1. SnSiGe2 (C2/m), -2% biaxial strain in the (001) plane: GGA-PBE cell volume per atom 25.0 Å3/atom
2. Ni1 O3 P1, sheet: r2SCAN meta-GGA (remark: not the ground state) ionisation energy 7.71 eV
3. cubic PbZrO3 (Pm-3m), started as Pmmm: GGA-PBE cell volume per atom 14.7 Å3/atom [experiment: PbZrO3 (Pbam): volume 14.27 Å³/atom (100 K, diffraction)]
4. TiF3, sheet, +2% biaxial strain in its plane: HSEsol (remark: doubtful: this k-mesh is coarse for a metal) E$_{vac}$ − E$_{CBM}$ 4.13 eV